We ran r2SCAN meta-GGA on the Hg₂Cd (1 1 0) surface (space group I4/mmm, tetragonal) and found that its work function Φ is 4.0 eV.
We ran r2SCAN meta-GGA on LaAgCdP₂ (space group P3m1, trigonal) and found that its electronic contribution to the dielectric constant is 13.24, its min. optical phonon freq. (Γ point) is 69 1/cm and its highest zone-centre vibrational frequency including the LO shift is 290 1/cm.
When B-Ta₂O₅ (space group C2/c, monoclinic) is calculated with HSE06 hybrid DFT, the calculated minimum vertical gap between the valence and conduction bands is 4.94 eV. In the lab, Ta2O5 (Amm2) shows a band gap of 4.0 eV (powder, diffuse reflectance).
When ordered GeTe₀.₈Se₀.₂ (space group R3m, rhombohedral) (temperature: 300, doping: 20) is calculated with a relaxation time of 10 fs in r²SCAN with spin-orbit coupling, the maximum n-type power factor at 300 K (τ = 10 fs) is 11.4 μW/(cm K²) and the p-type power factor maximised over carrier concentration at 300 K for a 10 fs scattering time is 6.6 μW/(cm K²).
We ran r2SCAN meta-GGA on ZrTa2NbB4 (space group Pmm2) and found that its volume per atom is 12 Å^3/atom.
We ran r2SCAN meta-GGA on Sc₂TcAg₂ (space group P4/mmm, tetragonal) (remark: the magnetic order is undecided) and found that its total magnetic moment per atom is 0.0 μB/atom.
We ran r²SCAN+rVV10 on Li5Al6H4 (space group R-3m) and found that its ΔE_f is -0.2 eV/atom.
When Ca(N3)2 (space group Ccce) (gap: own, wavelength: 589, thickness: 500) is calculated with r2SCAN meta-GGA, the calculated absorption onset relative to the band gap is 0.92 eV, the calculated Kane energy parameter of the lowest vertical band-to-band transition is 0.06 eV, the difference in optical absorption threshold between polarizations is 0.79 eV, the α at λ = 589 nm is 0.00 per μm, the photovoltaic efficiency limit for an absorber thickness of 500 nm is 0.2 % and the real part of the complex refractive index at 589 nm is 2.07.